rhombohedral NaIF6 (R-3) was studied in vdW-DF-C09, where its mean atomic volume equals 14 Å³/atom.

W3VSi4 (Pmmm) was studied in r2SCAN+D3(BJ), where its mean atomic volume equals 14 Å³/atom.

hexagonal NbRu5 (P-62m) was studied in WC, where its mean atomic volume equals 14 Å³/atom.

tetragonal Si2CGe (P-4m2) was studied in r²SCAN, where its mean atomic volume equals 15 Å³/atom.

Within HISS, monoclinic Pd4InGaAl4 (C2/m) is found to have a mean atomic volume of 17 Å³/atom.

Within r2SCAN+rVV10, rhombohedral NiMoO3 (R-3) is found to have a mean atomic volume of 10 Å³/atom.

Within HISS, BaZnCd3 (I4mm) is found to have a mean atomic volume of 27 Å³/atom.

Within PET-MAD-S 1.6 (machine-learned potential), Rb3YBr6 (R-3) is found to have a mean atomic volume of 42 Å³/atom.

CdSn2ZnTe4 (C2/m) was studied in PET-MAD-S 1.6 (machine-learned potential), where its mean atomic volume equals 29 Å³/atom.

Measurements on TeO2 (P212121) find a volume of 15.23 Å³/atom (diffraction). Within r²SCAN, gamma-TeO2 is found to have a mean atomic volume of 16 Å³/atom.

tetragonal Ca2RhAgN (P4/mmm) was studied in r2SCAN+D3(BJ)-ATM, where its mean atomic volume equals 19 Å³/atom.

V6RhPd (Pm-3) was studied in SCAN, where its mean atomic volume equals 13 Å³/atom.

rhombohedral CaAgZn2 (R-3m) was studied in PET-OMat-S (machine-learned potential), where its mean atomic volume equals 22 Å³/atom.

Experimentally, Pt3Co (Pm-3m) has a volume of 14.06 Å³/atom (diffraction). Within PBEsol, L12 Pt3Co is found to have a mean atomic volume of 14 Å³/atom.

monoclinic La4PAsSb2 (P2/m) was studied in HSE06, where its mean atomic volume equals 32 Å³/atom.

orthorhombic Al4InNAs4 (Imm2) was studied in r2SCAN+rVV10, where its mean atomic volume equals 21 Å³/atom.